- tantalum niobium tungsten oxide TaNb₂WO₈ (Cmm2, no. 35), (010) surface plane, 7.0 Å thick film: r2SCAN work function 5.0 eV
- wurtzite AlP (P6₃mc, no. 186), (101̄0) surface plane, 13.4 Å thick film: AM05 γ_surf 0.8 J/m²
- lithium iodide LiI (Fm3̄m, no. 225), (110) surface plane, 8.4 Å thick film: PBEsol γ_surf 0.2 J/m²
- Be2CdZnTe3Se (Cm), (010) surface, 10.3 Å film: LDA ionization potential 5.7 eV
- niobium molybdenum sulfide NbMoS₄, free-standing 2D crystal: GFN1-xTB (tight binding) electronic DOS in a window of about ±0.4 eV centered on the Fermi energy 0.609 states/eV per atom
- titanium oxide TiO₂, (001)-oriented film, thickness ≈ 9 Å, Se substituted for the outermost O: PBEsol E_vac − E_CBM 5.0 eV
- indium gallium selenide InGaSe₂ (R3m, no. 160), free-standing 2D crystal, 4 layers thick: optB88-vdW (remark: doubtful) E_vac − E_CBM 5.2 eV
- Cd₅S₃Se₂ (R3m, no. 160): PBE unit-cell parameter a 4.269 Å, lattice constant c 52.35 Å
- BiSbSeTe₂ (R3m, no. 160): PBE0@PBE calculated E_gap 0.4 eV
- W₂CoNi intermetallic (Pmmm, no. 47): AM05 (remark: doubtful: it includes the strain energy of another functional's geometry) E_form 0.0 eV atom⁻¹
- SnSiO₄ (P2₁2₁2, no. 18), (010) surface plane, 9.8 Å thick film: r2SCAN+rVV10 E_vac − E_CBM 4.9 eV
- GeSiN2O (Cm), neutral O vacancy, under -1.5% of biaxial strain in the (001) plane (on the ordered crystal's own axes), 35-atom cell, from the pure elements: SevenNet-l3i5 (machine-learned potential) formation energy E_f 4.3 eV
- InCu3O2 (R-3m), Cd substituting for In, 1 in 4: PBEsol substitution energy 0.4 eV
- Mg4SSe3 (P-6m2), (11-20) surface, 4.5 Å film: LDA ionization potential 6.1 eV
- gallium aluminum oxide Ga₃AlO₆ (R3, no. 146), neutral Ga-on-Al antisite defect (GaAl), 40-atom supercell, elemental reference states: MS2 (remark: doubtful: it includes the strain energy of another functional's geometry) formation energy E_f 3.2 eV
- hafnium zirconium oxide HfZrO₄ (P4̄m2, no. 115), neutral vacant O site (VO) (site 2 of 2), biaxial ε∥ = -0.75% on (001), 24 atoms/cell: LDA calculated width of the largest electronic gap close to EF 2.861 eV, calculated highest occupied to lowest unoccupied eigenvalue gap 1.141 eV
- titanium arsenide TiAs₂ (Pnnm, no. 58), (010) surface plane, 3.3 Å thick film: LDA work function 4.4 eV
- TiTaO4 (I-4m2), (100) surface, 7.9 Å film: PBE calculated E_gap 0.0 eV
- TaSiC₂ (P6₃mc, no. 186), (101̄0) surface plane, 11.1 Å thick film: PBE avg. NN distance rNN 1.929 Å, slab thickness between the outermost nuclei 10.47 Å, minimum nearest-neighbour distance 1.806 Å
- manganese bismuth telluride MnBi₂Te₄, Sn-for-Bi substitution (SnBi) in a sheet, 25% Sn doping: PBEsol calculated highest occupied to lowest unoccupied eigenvalue gap 0.000 eV
- rubidium lithium sulfide RbLiS (P4/nmm, no. 129), (100) surface plane, 8.7 Å thick film: HSE06@PBE calculated E_gap 3.1 eV
- HfSiC₂ (Cmc2₁, no. 36), Sb-for-Si substitution (SbSi), biaxially strained by +1.5% in the ordered crystal's own (101̄0) plane, 1 out of 8: PBEsol unit-cell parameter a 3.396 Å, lattice parameter b 5.796 Å, lattice constant c 10.87 Å, average distance from the dopant site to its 4 nearest neighbors 2.161 Å, change in cell volume per atom 1.243 %
- tantalum niobium carbide Ta₂NbC₃ (I4/mmm, no. 139), (110) surface plane, 8.9 Å thick film: PBEsol γ_surf 1.8 J/m²
- beta-InSe, Bi-for-Se substitution (BiSe), 1-in-16 replacement: HSEsol calculated width of the largest electronic gap close to EF 0.872 eV, calculated highest occupied to lowest unoccupied eigenvalue gap 0.000 eV [experiment: InSe (P63/mmc): band gap = 1.34 eV (as the energy of the lowest free exciton, at 17 K, by optical absorption, on a single crystal)]
- θ-Al2O3 (C2/m), (100) surface, 5.7 Å film: LDA calculated direct gap Eg,dir 4.442 eV [experiment: bulk Al2O3 (α, R-3c): band gap = 8.7 eV (single crystal)]
- BP (P63/mmc), sheet, 2 layers: LDA E_vac − E_CBM 5.1 eV
- GeSb₂SeTe₃ (R3m, no. 160): HSE06 calculated direct gap Eg,dir 0.698 eV
- tantalum tungsten sulfide TaWS₄ (P6̄m2, no. 187): SCAN electronic DOS in a window of about ±0.4 eV centered on the Fermi energy 0.323 states/eV per atom
- In4Sb3P (P-43m): LDA bulk modulus K 51 GPa
- SnPbSSe, neutral Sn-on-Pb antisite defect (SnPb) in a sheet, supercell size: 36 atoms: LDA (remark: doubtful) ionization potential 4.8 eV
- nickel gallium antimonide Ni₂GaSb (Pmn2₁, no. 31), (100) surface plane, 3.7 Å thick film: PBEsol work function 4.5 eV
- hafnium titanium aluminum nitride HfTi₃AlN₃ (P3̄m1, no. 164), O-for-N substitution (ON) (site 1 of 4), 5.56% O doping: LDA unit-cell parameter a 2.996 Å, lattice constant c 23.48 Å, average distance from the dopant site to its 6 nearest neighbors 2.180 Å, change in cell volume per atom 0.035 %